Computed values

Calculations on ordered Mg0.4Cd0.4Hg0.2Se0.2Te0.8 (space group Cm, monoclinic) ((010)-plane biaxial strain: -3%) with DSH yield a calculated smallest valence-to-conduction band gap at the same k-point of 1.896 eV. Calculations on BaZnO2 (barium zinc oxide) (space group Cmcm, orthorhombic) with MS-PBEl yield a calculated smallest valence-to-conduction band gap at the same k-point of 2.536 eV. Calculations on PbTi2SnO6 (lead titanium tin oxide) (space group Amm2, orthorhombic) ((001)-plane biaxial strain: +3.6%) with DD-PBE0 yield a calculated smallest valence-to-conduction band gap at the same k-point of 2.208 eV. Calculations on CsKCd2As2 (space group P4mm) with mTASK yield a calculated smallest valence-to-conduction band gap at the same k-point of 1.261 eV. With r2SCAN+SOC, we obtain for Fr3CsPt2H4 (francium cesium platinum hydride) (space group Amm2, orthorhombic) a calculated smallest valence-to-conduction band gap at the same k-point of 1.327 eV. Calculations on Zr3S2Se4 (space group P-3m1, trigonal) with r2SCAN+rVV10 yield a calculated smallest valence-to-conduction band gap at the same k-point of 0.999 eV. Calculations on Na2MgZrS4 (sodium magnesium zirconium sulfide) (space group P2/m, monoclinic) (in the unit cell of Na2MgZrSe4) with DSH yield a calculated smallest valence-to-conduction band gap at the same k-point of 2.972 eV. Calculations on ordered In0.4Al0.6Sb (space group I-4m2, tetragonal) (P = 1 GPa) with CAM-B3LYP yield a calculated smallest valence-to-conduction band gap at the same k-point of 3.812 eV. Calculations on MgBeZn2Te4 (space group R3m) (-0.8% biaxial strain in the (10-10) plane) with r2SCAN yield a calculated smallest valence-to-conduction band gap at the same k-point of 2.213 eV. Calculations on ordered AlP0.5Sb0.5 (space group Pmc2_1, orthorhombic) (P = 6 GPa) with HSE06 yield a calculated smallest valence-to-conduction band gap at the same k-point of 1.419 eV. With r2SCAN0, we obtain for half-Heusler YPtSb (-0.75% strain applied along the [111] axis) a calculated smallest valence-to-conduction band gap at the same k-point of 1.544 eV. In experiments on unstrained YPtSb (F-43m), the band gap is 0.16 eV (high-temperature resistivity). Calculations on Cd2GeO4 (space group C2/m, monoclinic) with HSE06 yield a calculated smallest valence-to-conduction band gap at the same k-point of 1.988 eV. With rVV10, we obtain for SiH3I (space group Pmn2_1, orthorhombic) a calculated smallest valence-to-conduction band gap at the same k-point of 2.971 eV. Calculations on Al4NP2As (space group Pm, monoclinic) (in the unit cell of Ga4NP2As) with HSE06 yield a calculated smallest valence-to-conduction band gap at the same k-point of 0.484 eV. Calculations on La2Zn2PSbO2 (space group P4mm, tetragonal) (uniaxially strained by +3% along [100], zero transverse strain) with r2SCAN yield a calculated smallest valence-to-conduction band gap at the same k-point of 0.156 eV. Calculations on CaB2SiO6 (space group R-3, rhombohedral) ((11-20) in-plane biaxial strain of +2%, no out-of-plane cell relaxation) with HSE06 yield a calculated smallest valence-to-conduction band gap at the same k-point of 7.851 eV. With evGW@r2SCAN, we obtain for ordered Ga0.25Al0.75As0.25Sb0.75 (space group R3m, rhombohedral) a calculated smallest valence-to-conduction band gap at the same k-point of 1.254 eV. With HSE06, we obtain for Cd3HgSe4 (space group R3m) (on the lattice of Cd3HgS4) a calculated smallest valence-to-conduction band gap at the same k-point of 1.146 eV. With revM11, we obtain for BeCd2Se3 (beryllium cadmium selenide) (space group P3m1, trigonal) a calculated smallest valence-to-conduction band gap at the same k-point of 6.299 eV. With CAM-B3LYP, we obtain for K2PtS2 (potassium platinum sulfide) (space group Immm, orthorhombic) a calculated smallest valence-to-conduction band gap at the same k-point of 6.222 eV. Calculations on In2Al3P5 (space group I-4m2) (at 3 GPa) with PBE0 yield a calculated smallest valence-to-conduction band gap at the same k-point of 2.752 eV. With PBEsol+SOC, we obtain for Hf2PtS5Se (space group P3m1, trigonal) (+1% strain applied along the [1-100] axis) a calculated smallest valence-to-conduction band gap at the same k-point of 1.089 eV. Calculations on chalcostibite CuSbS2 with WC yield a calculated smallest valence-to-conduction band gap at the same k-point of 0.939 eV. As measured, it has a smallest direct gap of 1.41 eV (orthorhombic chalcostibite, powder, UV-VIS-NIR diffuse reflectance). With HSE06, we obtain for SnPb4SeTe4 (space group C2/m) (+1% uniaxial strain along [001]) a calculated smallest valence-to-conduction band gap at the same k-point of 0.820 eV, an energy relative to the unstrained structure of 0.434 meV per atom and a uniaxial stress (tension positive) of 0.433 GPa.